Crystal	Symmetry	Case	Method	Remark	Result	experiment
Fe2MnPdNi4	P4/mmm	-	DFT (PBEsol)	-	net magnetization 1.37 μB per atom	-
MnRh2Al4	R-3m	-	PBEsol+DMFT	-	largest paramagnetic-state d-shell local moment at long times 2.989 μ_B; largest instantaneous d-shell magnetic moment 3.234 μ_B	-
CaCoF5	C2/m	-	PBEsol0	-	net magnetization 0.00 μB per atom	-
Hf8SiC3	R-3m	-	SevenNet-l3i5 (machine-learned potential)	-	elastic stiffness constant C44 27.79 GPa; νH 0.317; longitudinal sound velocity vl (polycrystalline) 3.682 km/s; vt (polycrystal) 1.906 km/s; Debye temperature from elastic wave velocities 240.8 K	-
ordered ScHf2.5Zr0.5N4	I4/mmm	(110) plane strained biaxially by -3%	r2SCAN meta-GGA	-	lattice constant a 6.333 Å; cell parameter along the c axis 8.760 Å; crystallographic density Dx 11.22 g/cc; average nearest-neighbour interatomic distance 2.183 Å; minimum first-shell distance around Sc 2.190 Å; first-shell Sc bond distance (max.) 2.287 Å	-
C5FeSe5	C2/c	(100) plane strained biaxially by -1%	r2SCAN+rVV10	-	harmonic average of the effective mass of holes over crystal directions 1.175 m₀	-
Ti4NbMo5	P4/mmm	-	TPSS	-	calculated band gap Eg 0.00 eV	-
C9H5N	P-1	at 1 GPa	rVV10	-	harmonic average of the effective mass of holes over crystal directions 2.653 m₀	-
Sc2Ru3Co	R-3m	uniaxially strained by -1% along [0001]	PBEsol+DMFT	-	largest paramagnetic-state d-shell local moment at long times 0.373 μ_B; largest instantaneous d-shell magnetic moment 1.524 μ_B; effective mass enhancement 1.349	-
ZrMnGaC	P-6m2	-	PBEsol+DMFT	-	largest paramagnetic-state d-shell local moment at long times 0.991 μ_B; largest instantaneous d-shell magnetic moment 2.144 μ_B; effective mass enhancement 1.954	-
Nb3VSe10	Pm	+2% biaxial strain in (001), no Poisson relaxation	HSE03	-	calculated band gap Eg 0.35 eV	-
Ca2CdTe3	Immm	-	DFT (PBEsol)	-	vt (polycrystal) 2.043 km/s; Debye temperature from elastic wave velocities 218.1 K	-
Ta4ZrC4	I4/m	-	N12	-	volume per atom 12.2 A^3/atom	-
Na2MnSnO4	P2/m	ferromagnetic (010) sheets with alternating magnetization	HSE06 hybrid DFT	-	calculated band gap Eg 1.80 eV	-
Fe3Cu4	R3	(10-10) plane strained biaxially by +4.5%	HSE06 hybrid DFT	-	near-Fermi-level density of states (DOS, window half-width ≈ 0.2 eV) 0.302 states/eV per atom; near-EF spin polarization -29.59 %; highest spin moment of any atom 3.219 μ_B	-
NiV2S4	C2/m	lattice parameters set to NiAl2S4 values	HSE06 hybrid DFT	doubtful: the cells may be in different spin or electronic states, so their differences needn't come from the stated change	net magnetization 0.00 μB per atom	-
Y4IrSe3	Cmmm	lattice parameters set to Y4IrS3 values	r2SCAN meta-GGA	-	average nearest-neighbour interatomic distance 2.766 Å; average Se-site bond length (6 nearest neighbors) 2.849 Å	-
C4H4Cl2HgN2O	P21/c	at 3 GPa	r2SCAN+D3(BJ)	-	calculated band gap Eg 2.86 eV	-
palladium diselenide (PdSe2)	P63/mmc	-	vdW-DF2	-	volume per atom 24.3 A^3/atom	PdSe2 (Pbca): volume 21.20 Å³/atom (diffraction)
Mg3Ga2O6	R3m	-	DFT (PBEsol)	-	electron effective mass 0.28 m₀	-
BeCdGeO4	I-4	-	r2SCAN+D3(BJ)	-	electron effective mass 0.33 m₀	-
AgCuCoSn	Pmmm	-	r2SCAN+rVV10	-	near-Fermi-level density of states (DOS, window half-width ≈ 0.2 eV) 0.618 states/eV per atom; average vF 3.893 10⁵ m/s	-
In2Ga2BAs5	C2	-	HSE06 hybrid DFT	-	volume per atom 22.9 A^3/atom	-
C7H4BrNSe	P21	-	rVV10	-	formation energy 0.05 eV per atom	-